Mg6ZnO7 (space group No. 166) (+1% uniaxial deformation along [11-20]) was studied in HSE06+D4, where its calculated Eg equals 5.34 eV.
Ba2MnHgS4 (space group No. 123) (+3% [100]/[001] shear strain) was studied in HSE, where its calculated Eg equals 0.00 eV.
aluminum nitride was studied in revPBE+D3, where its calculated Eg equals 4.22 eV. As measured, AlN (P63mc) has a band gap of 6.09 eV (wurtzite, single crystal, 10 K, spectroscopic ellipsometry and photoluminescence).
Within GGA-PBEsol, Cs2AgYCl6 (space group No. 225) ((001) plane strained biaxially by -2%) is found to have a calculated Eg of 3.58 eV.
Within GGA-PBE, tetragonal SRO (space group No. 140) ((001) plane strained biaxially by -1%) is found to have a calculated Eg of 0.00 eV. As measured, unstrained SrRuO3 (phase not stated) has a band gap of 0 eV (metallic, no gap).
Within HSE06@PBE, a nanosheet of ordered InSe0.75S0.25 (isotropic in-plane strain of +2.4%) is found to have a calculated Eg of 1.82 eV.
Within GGA-PBE, TiRuAl2 (space group No. 225) (under an applied pressure of 4.5 GPa) is found to have a calculated Eg of 0.00 eV.
CuPt-ordered GaP0.5As0.5 (space group No. 160) was studied in GW (G₀W₀@PBE), where its calculated Eg equals 1.55 eV. Experiment gives GaP0.5As0.5 (alloy, F-43m) a band gap of 2.0 eV (300 K).
Within HSE06+D3(BJ), m-hafnia (+0.8% uniaxial deformation along [010]) is found to have a calculated Eg of 5.64 eV. Measurements on unstrained HfO2 (monoclinic, P21/c) find a band gap of 5.7 eV.
Within PW91, ZnTe (space group F-43m) is found to have a calculated Eg of 1.05 eV. In experiments on it, the band gap is 2.26 eV (cubic, 300 K).
Within PBE0@PBE, Cd2SnMgO4 (space group Pmm2) is found to have a calculated Eg of 2.19 eV.
Within HSE06@PBE, ordered In0.375Al0.625P (space group No. 8) is found to have a calculated Eg of 2.21 eV.
Within HSE, half-Heusler titanium cobalt antimonide ((111) plane strained biaxially by -3%) is found to have a calculated Eg of 1.36 eV.
Within HSE06@PBE, cubic perovskite CsHgF3 (space group No. 221) (under biaxial strain of +2.4% in the (001) plane, other dimensions fixed) is found to have a calculated Eg of 2.51 eV.
Within HSE06@PBE, Ga3Al3P5As (space group No. 156) is found to have a calculated Eg of 1.98 eV.
Within GW (G₀W₀@PBE), potassium calcium fluoride (space group No. 221) is found to have a calculated Eg of 9.76 eV. In the lab, KCaF3 (Pnma) shows a band gap of 10.86 eV.